Crystal; Symmetry; experimental value; Method; Result
cubic GaMo₄S₈; F-43m; a = 9.74 Å (diffraction); r2SCAN+D3; a 9.731 Å
2-MnP₄; -; a = 5.861, b = 5.104, c = 5.836 Å (diffraction, on the paper's own axes); OFR2; "a 5.096 Å; unit-cell parameter b 5.812 Å; unit-cell edge length c 5.843 Å; unit cell angle ∠(b, c) 107.23 deg; crystallographic angle β 115.93 deg; interaxial angle gamma 93.85 deg"